Compound, Space group, System, Theory, Remark, Magnetization M [μ_B/atom], expt.
orthorhombic EuZnGe, "Immm, #71", -, r²SCAN+D3(BJ), -, 2.33, "EuZnGe (hexagonal ZrBeSi-type, P63/mmc): saturation moment per atom = 2.333 μB (single crystal, in a saturating field, 1.8 K, SQUID magnetometry)"
orthorhombic FeCoPdMn, "Pmmm, #47", -, BLYP, -, 1.39, -
CrN, I4/mmm, +1% biaxial strain in the (001) plane, DFT (PBE), -, 0.00, -
trigonal Co₂Ni₂SiGe, "P3m1, #156", P = 2.5 GPa, DFT (PBEsol), doubtful, 0.03, -
CrNiBr6, -, sheet, DFT (PBEsol), -, 0.25, -
orthorhombic Ag₅CoSn₂, "Pmm2, #25", P = 2.5 GPa, DFT (PBEsol), -, 0.15, -
hexagonal Co₂Pt₂TiGe, "P6̄m2, #187", -, DFT (PBE), -, 0.33, -
orthorhombic FeCoPtNi, "Pmmm, #47", under +5.4% shear between [001] and [010], DFT (PBE), -, 1.39, "unstrained FeCoPtNi (alloy, Fm-3m): saturation moment per atom = 1.452 μB (50 K, isothermal magnetization)"
trigonal VZrS₂Se₂, "P3̄m1, #164", +3% biaxial (0001) strain at constant perpendicular cell length, DFT (PBE), -, 0.19, -
Ba3MgCrO6, C2/c, -, r2SCAN meta-GGA, -, 0.18, -
tetragonal Pt₃Fe, "P4/mmm, #123", "uniaxial ε_[100] = +1.6%, ε⊥ = 0", DFT-LDA, -, 0.00, "unstrained Fe0.25Pt0.75 (alloy, Fm-3m): saturation moment per atom = 0.94 μB (4.2 K, magnetization)"
orthorhombic CrMoNi₆, "Pmm2, #25", -, DFT (PBEsol), -, 0.19, -
tetragonal CuZnCl₄, "P4̄m2, #115", -2.25% biaxial (001) strain at constant perpendicular cell length, PBE+D3(BJ), -, 0.13, -
tetragonal SmPtSi₃, "I4mm, #107", -1.5% biaxial (001) strain at constant perpendicular cell length, DFT (PBE), -, 1.13, -
orthorhombic LaMnCo, "Imma, #74", +3% equibiaxial strain in (001), DFT (PBE), -, 1.10, -
tetragonal La₃FeAl₂O₉, "P4/mmm, #123", uniaxial strain ∥ [001]: -1%, DFT (PBEsol), -, 0.17, -